- CuAl5Se8 (F-43m): DFT (PBEsol) (remark: without LO-TO splitting) highest Γ-point phonon frequency 387 cm⁻¹
- YGa2 (P6/mmm), under uniaxial strain of +3% in the [0001] direction, other dimensions fixed: DFT (r2SCAN) (remark: without LO-TO splitting) highest Γ-point phonon frequency 277 cm⁻¹
- NiSc (Pm-3m), +1.5% isotropic strain within the (001) plane: DFT (PBEsol) (remark: without LO-TO splitting) highest Γ-point phonon frequency 196 cm⁻¹
- zinc-blende BP: DFT (PBEsol) (remark: without LO-TO splitting) highest Γ-point phonon frequency 810 cm⁻¹ [observed: highest zone-centre phonon 794 cm⁻¹ (zinc blende, 300 K, Raman scattering)]
- MgW (Cmmm), -0.75% isotropic strain within the (001) plane: PET-OMAD-S (machine-learned potential) (remark: without LO-TO splitting) highest Γ-point phonon frequency 290 cm⁻¹
- Ca2ZrGeO6 (Amm2): MACE-MPA-0 (machine-learned potential) (remark: doubtful: it relaxed to a cell whose proportions differ from the given one's by over 8%; without LO-TO splitting) highest Γ-point phonon frequency 773 cm⁻¹
- rutile SnO2, +1.6% [001] uniaxial strain: optB88-vdW (remark: without LO-TO splitting) highest Γ-point phonon frequency 697 cm⁻¹ [observed: unstrained SnO2 (rutile, P42/mnm): highest zone-centre phonon 782 cm⁻¹ (single crystal, B2g, Raman active)]
- rock-salt TaC: AM05 (remark: without LO-TO splitting) highest Γ-point phonon frequency 566 cm⁻¹
- Ti2PtPdSi4 (Pm): MACE-MPA-0 (machine-learned potential) (remark: doubtful: it relaxed to a cell whose proportions differ from the given one's by over 8%; without LO-TO splitting) highest Γ-point phonon frequency 326 cm⁻¹
- β-Sn (I41/amd), -1% isotropic strain within the (001) plane: PET-MAD-S 1.6 (machine-learned potential) (remark: without LO-TO splitting) highest Γ-point phonon frequency 122 cm⁻¹ [observed: unstrained Sn (beta-Sn, body-centred tetragonal, I41/amd): highest zone-centre phonon 125.1 cm⁻¹ (300 K, Raman scattering)]
- Pb2SnTiO6 (P4/mmm): SevenNet-0+D3(BJ) (machine-learned potential) (remark: without LO-TO splitting) highest Γ-point phonon frequency 742 cm⁻¹
- In4PAs2Sb (Pm): DFT (PBE) (remark: without LO-TO splitting) highest Γ-point phonon frequency 280 cm⁻¹
- Ga2AlN2P (P3m1): MACE-MPA-0 (machine-learned potential) (remark: without LO-TO splitting) highest Γ-point phonon frequency 582 cm⁻¹
- NaGaSTe (R3m): PET-MAD-S 1.6+D3(BJ) (machine-learned potential) (remark: without LO-TO splitting) highest Γ-point phonon frequency 442 cm⁻¹
- Si3C5 (P-43m), -2.25% biaxial strain in the (001) plane, other dimensions held: SevenNet-l3i5 (machine-learned potential) (remark: without LO-TO splitting) highest Γ-point phonon frequency 874 cm⁻¹
- ZrTiS4 (P-3m1), +1.2% biaxial strain in the (0001) plane: MACE-MPA-0+D3(BJ) (machine-learned potential) (remark: without LO-TO splitting) highest Γ-point phonon frequency 335 cm⁻¹
- TaGe2 (I4/mmm), keeping the WGe2 lattice: SevenNet-l3i5 (machine-learned potential) (remark: without LO-TO splitting) highest Γ-point phonon frequency 243 cm⁻¹
- Al2O3 (R3m), -1% isotropic strain within the (0001) plane: DFT (PBE) (remark: without LO-TO splitting) highest Γ-point phonon frequency 862 cm⁻¹ [observed: unstrained Al2O3 (corundum, R-3c): highest zone-centre phonon 751 cm⁻¹ (ceramic, Raman backscattering)]
- SC16 GaAs (Pa-3): PET-OMAD-S (machine-learned potential) (remark: without LO-TO splitting) highest Γ-point phonon frequency 240 cm⁻¹ [observed: GaAs (F-43m): highest zone-centre phonon 269 cm⁻¹ (far-infrared ellipsometry)]
- cubic perovskite KMgH3, (001)-plane biaxial strain: +1.5%, cell clamped out of plane: DFT (r2SCAN) (remark: without LO-TO splitting) highest Γ-point phonon frequency 1210 cm⁻¹
- CaGa2As2 (R-3m), +2% uniaxial strain along [11-20]: DFT (PBE) (remark: without LO-TO splitting) highest Γ-point phonon frequency 262 cm⁻¹
- RuCoAl2 (P4/mmm), under 9 GPa pressure: PET-OMat-S (machine-learned potential) (remark: without LO-TO splitting) highest Γ-point phonon frequency 395 cm⁻¹
- Mg3CdZn2Se6 (P3m1), keeping the Mg3CdZn2S6 lattice: DFT (PBEsol) (remark: without LO-TO splitting) highest Γ-point phonon frequency 388 cm⁻¹
- hexagonal GeSb4Te7, -1.6% isotropic strain within the (0001) plane: rVV10 (remark: without LO-TO splitting) highest Γ-point phonon frequency 164 cm⁻¹
- WCrO6 (P4/mmm): PET-OMat-S (machine-learned potential) (remark: without LO-TO splitting) highest Γ-point phonon frequency 692 cm⁻¹
- Ni2PCl (P-4m2), +1% isotropic strain within the (001) plane: WC (remark: without LO-TO splitting) highest Γ-point phonon frequency 502 cm⁻¹
- ordered Ge0.75Si0.25 (R3m), sheared by +2.4% between the [0001] and [11-20] axes: PET-OMat-S (machine-learned potential) (remark: without LO-TO splitting) highest Γ-point phonon frequency 383 cm⁻¹
- CaSnO3 (R-3), +1% [0001] uniaxial strain: DFT (PBEsol) (remark: without LO-TO splitting) highest Γ-point phonon frequency 598 cm⁻¹
- HfMoSi (Ima2): PET-OMAD-S (machine-learned potential) (remark: without LO-TO splitting) highest Γ-point phonon frequency 381 cm⁻¹
- GaAlN2 (Pmc21), -1% uniaxial strain along [010]: DFT (PBEsol) (remark: without LO-TO splitting) highest Γ-point phonon frequency 717 cm⁻¹
- Mn3Co3Ni4 (P4mm): MEAM (force field) (remark: without LO-TO splitting) highest Γ-point phonon frequency 288 cm⁻¹
- natrite (Na2CO3), +1% isotropic strain within the (010) plane: DFT (PBE) (remark: without LO-TO splitting) highest Γ-point phonon frequency 1398 cm⁻¹ [observed: Na2CO3 (C2/m): highest zone-centre phonon 1425 cm⁻¹ (film, 80 K, infrared absorption)]